DFT results

We ran HSE06 hybrid DFT on Hf2N2O (C2/m) and found that its lowest optical phonon at the zone centre (negative if imaginary) is 100.0 cm⁻¹.
We ran r2SCAN meta-GGA on In2GaP2As (I-4m2) (-1.5% biaxial strain in the (001) plane) and found that its volume is 24.3 Å³/atom.
We ran r²SCAN+D3(BJ) on ZnBi2Te (R3m) and found that its volume is 33.6 Å³/atom.
When Sr2TeI2 (P-3m1) is calculated with vdW-DF-cx, the lowest optical phonon at the zone centre (negative if imaginary) is 47.17 cm⁻¹.
We ran AFQMC on SnSi5C6 (P31m) and found that its cohesive energy is 6.186 eV/atom.
We ran RPA@r²SCAN on Rh2CuAl (P4/mmm) and found that its formation energy is -0.52 eV/atom.
When CuNi2InSb (P3m1) is calculated with HSE06 hybrid DFT (remark: doubtful: it includes the strain energy of another functional's geometry), the formation energy is -0.20 eV/atom.
We ran r2SCAN meta-GGA on GaAl5P5As (Cm) (-1% biaxial strain in the (001) plane) (remark: without LO-TO splitting) and found that its highest zone-center phonon is 455 cm-1.
We ran DFT (PBEsol) on In2Al5P3As4 (R3m) (remark: without LO-TO splitting) and found that its highest zone-center phonon is 446 cm-1.
We ran HSE06 hybrid DFT on Pb5Se4Te (C2/m) and found that its calculated band gap is 0.86 eV.
When CsRbSn2O3 (R-3m) (-1.6% biaxial strain in the (10-10) plane) is calculated with HISS, the lowest optical phonon at the zone centre (negative if imaginary) is 51.18 cm⁻¹.
When CuAu-ordered CuInS2 (P-4m2) is calculated with r2SCAN meta-GGA, the bulk modulus is 74 GPa. In the lab, CuInS2 (I-42d) shows a bulk modulus of 75 GPa.
When Ba2SrCaSe4 (Cmmm) is calculated with PBEsol0+SOC, the volume is 31.8 Å³/atom.
We ran LAK on LiBaGaSb2 (I-4m2) (remark: doubtful: it includes the strain energy of another functional's geometry) and found that its formation energy is -0.68 eV/atom.
We ran DFT-LDA on HgZnSSe (P63mc) and found that its lowest optical phonon at the zone centre (negative if imaginary) is 19.23 cm⁻¹.
When La2Au3Ga (Pmm2) (on the lattice of Sr2Au3Ga) is calculated with r2SCAN meta-GGA, the mean distance to the nearest neighbour is 2.856 Å and the mean distance from the La site to its 12 nearest neighbours is 3.366 Å.